tetragonal Al$_{2}$GaMnTi$_{4}$ (P4/mmm) / DFT-r2SCAN / maximum local magnetic moment 3.62 μB / volume magnetization μ$_{0M}$ 0.01 T / magnitude of the spin polarisation P at the Fermi energy 33 % / E(lowest non-FM order) − E(FM) 60 meV per magnetic atom
tetragonal Ba$_{4}$Hf$_{2}$Mn$_{2}$O$_{11}$ (P4$_{2}$/mmc) / DFT-r2SCAN / maximum local magnetic moment 3.29 μB / volume magnetization μ$_{0M}$ 0.00 T / E(lowest non-FM order) − E(FM) -16 meV per magnetic atom
LaMnAlO4 (I4mm) / r2SCAN+U / maximum local magnetic moment 4.17 μB / volume magnetization μ$_{0M}$ 0.00 T / E(lowest non-FM order) − E(FM) -13 meV per magnetic atom
HfTi4Cu8Al3 (Pm-3m) / DFT-PBEsol / maximum local magnetic moment 0.24 μB / volume magnetization μ$_{0M}$ 0.07 T / magnitude of the spin polarisation P at the Fermi energy 6 %
monoclinic CaSi$_{2}$Sr$_{4}$ (P2$_{1}$/m) / DFT-r2SCAN (remark: the magnetic order is undecided) / maximum local magnetic moment 0.08 μB / volume magnetization μ$_{0M}$ 0.01 T / magnitude of the spin polarisation P at the Fermi energy 18 %
trigonal As$_{2}$BeMn$_{6}$Nb$_{6}$Si$_{3}$ (P3) / DFT-r2SCAN / maximum local magnetic moment 3.05 μB / volume magnetization μ$_{0M}$ 0.00 T / magnitude of the spin polarisation P at the Fermi energy 1 % / E(lowest non-FM order) − E(FM) -34.6 meV per magnetic atom
MnCr2S4 (C2/m) / DFT-r2SCAN / maximum local magnetic moment 4.23 μB / volume magnetization μ$_{0M}$ 0.00 T / E(lowest non-FM order) − E(FM) -52 meV per magnetic atom; vs measured: MnCr2S4 (Fd-3m): ordered moment = 4.7 μB (powder, for Mn, 4.2 K, neutron diffraction); MnCr2S4 (spinel, Fd-3m): saturation moment per atom = 0.171 μB (canted Yafet-Kittel spin structure)
monoclinic CoGaNbS$_{4}$ (Pm) / r2SCAN+rVV10 / maximum local magnetic moment 2.10 μB / volume magnetization μ$_{0M}$ 0.00 T / E(lowest non-FM order) − E(FM) -132 meV per magnetic atom